- wurtzite indium antimonide, (11-20)-oriented surface, 9.2 Å thin film: GGA-PBEsol surface formation energy 0.4 J m⁻²
- Cs₂MnH₃F₃ (Fmm2, #42): GGA-PBE harmonic average of the effective mass of holes over crystal directions 3.414 m0, largest single-site spin moment (m_max) 3.029 Bohr magnetons
- Ni₂Cu₃ (C2/m, #12): GGA-PBEsol cell volume per atom 11 Å3/atom
- InGaAl2O6 (Cm): GGA-PBEsol calculated VBM–CBM gap 2.7 eV
- fluorite-type PtSn2 (Fm-3m): GGA-PBE cell volume per atom 23 Å3/atom; vs experiment: volume = 22.19 Å³/atom (diffraction)
- eta-AuSn4 (Ccce), (001) surface, 6.6 Å film: GGA-PBEsol mean density of states in a window of roughly ±0.2 eV centred on E_F 0.385 states/eV per atom
- platinum disulfide (PtS₂) (P-3m1, #164), 2D sheet, 1L: GGA-PBEsol (remark: doubtful: it includes the strain energy of another functional's geometry) cleavage energy 0.1 J m⁻²
- Sb4Se3S3, sheet: r²SCAN (remark: doubtful) E_vac − E_CBM 4.7 eV
- tin carbide (SnC) (P3m1, #156): MACE-MPA-0 (machine-learned potential) cell volume per atom 17 Å3/atom
- WC-type niobium nitride, (11-20)-oriented surface, 7.3 Å thin film: GGA-PBE (remark: doubtful: it includes the strain energy of another functional's geometry) surface formation energy 3.0 J m⁻²
- Pb₃SSeTe (P3m1, #156): LAK calculated width of the largest electronic gap close to E_F 1.131 eV, calculated HOMO-LUMO gap 1.131 eV
- body-centered cubic potassium, (1 1 1)-oriented surface, 10.5 Å thin film: SevenNet-l3i5 (machine-learned potential) surface formation energy 0.0 J m⁻²; vs experiment: K (bcc, Im-3m): mean surface energy = 0.149 J/m²
- scheelite-type rubidium pertechnetate (I4₁/a, #88): GGA-PBEsol average high-frequency dielectric constant 2.744, mean long-wavelength refractive index 1.657, double refraction (n_e − n_o) 0.028
- ordered Mg₀.₅Zn₀.₅O (I4₁/amd, #141), neutral O vacancy, 32-atom host supercell, chemical potentials taken from the elemental phases: r²SCAN formation energy 5.7 eV
- Al2Ga4P3As3 (P1): PBEsol0 (remark: doubtful: it includes the strain energy of another functional's geometry) alloy formation enthalpy from the R3m parent compounds Al₂PAs and Ga₂PAs 2.283 meV atom⁻¹
- Hf₃ZrNb₂C₃N₃ (Pm, #6): GGA-PBEsol E_form -1.4 eV per atom
- CoPtSi2 (Pmc21): GGA-PBEsol min. optical phonon freq. at Γ (imag. as negative) 93.36 cm^-1
- zinc-blende Si₀.₅Ge₀.₅, (1 1 0)-oriented surface, H-passivated thin film, t = 9.8 Å: GGA-PBEsol nucleus-to-nucleus film thickness excluding hydrogen atoms 7.802 Å, smallest separation between two non-hydrogen atoms 2.390 Å
- B31 nickel monosilicide, (1 0 0)-oriented surface, 10.2 Å thin film: GGA-PBE mean density of states in a window of roughly ±0.2 eV centred on E_F 0.410 states/eV per atom
- Ga4Se3S (Cm): LDA cell volume per atom 23 Å3/atom
- InGaAl₄As₆ (P2, #3), neutral As vacancy (next to 2 Al, 1 Ga and 1 In), 24-atom host supercell, chemical potentials taken from the elemental phases: PET-OMat-S (machine-learned potential) formation energy 2.8 eV
- In₂Sc₃AlN₆ (Cm, #8): RPBE calculated VBM–CBM gap 1.1 eV
- α-quartz silica, (0001)-oriented surface, 12.7 Å thin film: r2SCAN0+D4 E_vac − E_CBM 3.6 eV; vs experiment: SiO2 (amorphous): electron affinity = 0.9 eV (298 K)
- LiCu₃In₂ (P-3m1, #164), Ag substituting for Cu (site 1 of 4), 5.56% Ag doping: optB88-vdW mean density of states in a window of roughly ±0.4 eV centred on E_F 0.384 states/eV per atom